DFT results

SbBP2 [P3m1, trigonal] was studied in HSE03, where its calculated energy band gap equals 0.00 eV.
Y3In2Al2GaN8 [Cm, monoclinic] was studied in PET-OMAD-S (machine-learned potential), where its average volume per atom equals 11.9 Å³/atom.
ordered Ba0.5Sr0.5TiO3 [Amm2, orthorhombic] (uniaxial strain ε = -0.75% along [001]) was studied in PET-MAD-S 1.6 (machine-learned potential), where its average volume per atom equals 12.4 Å³/atom.
TaMoCo6 [P-6m2] was studied in PBEsol, where its density of states within about 0.2 eV of the Fermi energy equals 0.965 states/eV per atom.
Within r2SCAN, hexagonal InN is found to have an average volume per atom of 15.6 Å³/atom. Experimentally, it has a volume of 15.39 Å³/atom (diffraction).
Hf2ZrSe6 [P-3m1] (-0.8% biaxial strain in the (0001) plane) was studied in SevenNet-0+D3(BJ) (machine-learned potential) (remark: without LO-TO splitting), where its highest optical phonon frequency at Γ equals 253 cm^-1.
Within Stillinger-Weber (force field), ordered Cd0.4Zn0.6Se0.6Te0.4 [R3m, rhombohedral] is found to have an average volume per atom of 26.8 Å³/atom.
Within PBE, CoZnO2 [P3m1] (-0.75% biaxial strain in the (0001) plane) (remark: not the ground state) is found to have a mean magnitude of the group velocity on the Fermi surface of 0.961 10⁵ m/s, a largest local magnetic moment (spin contribution) of 2.379 μ_B, a strain energy of 1.171 meV atom⁻¹ and a mean in-plane stress (negative in compression) of -1.463 GPa.
4H-SiC [P63mc, hexagonal] was studied in PBE+D3(BJ), where its hole effective mass (harmonic mean over directions) equals 0.613 m0. Experiment gives it a hole mass of 1 m_e (4H, 300 K).
Within LDA, GeCO4 [C2, monoclinic] is found to have an average volume per atom of 12.8 Å³/atom.
Li2RhAl [F-43m] (+2.4% uniaxial strain along [110]) was studied in vdW-DF, where its density of states within about 0.2 eV of the Fermi energy equals 0.351 states/eV per atom, its mean magnitude of the group velocity on the Fermi surface equals 7.355 10⁵ m/s, its strain energy equals 2.740 meV atom⁻¹ and its axial stress under uniaxial loading (tensile positive) equals 2.322 GPa.
Within PET-OMat-S (machine-learned potential), NbO2 [I41/amd] (-1.5% biaxial strain in the (001) plane) is found to have a strain energy of 11.64 meV atom⁻¹ and a mean in-plane stress (negative in compression) of -10.49 GPa.
Within PBEsol, Gd2TiN3 [Immm, orthorhombic] is found to have a formation enthalpy of -1.68 eV/atom.
Within PBEsol, a 2D sheet of NbSe2 is found to have a density of states within about 0.4 eV of the Fermi energy of 0.529 states/eV per atom.
Within optB88-vdW, SnZnO2 [P4mm, tetragonal] (remark: without LO-TO splitting) is found to have a highest optical phonon frequency at Γ of 526 cm^-1.
Within PBE, Ni4MnCu3 [I4/mmm, tetragonal] ((001) biaxial strain, ε = +1%) (remark: doubtful) is found to have a density of states within about 0.2 eV of the Fermi energy of 0.930 states/eV per atom and a spin polarization ratio near the Fermi energy of -28.12 %.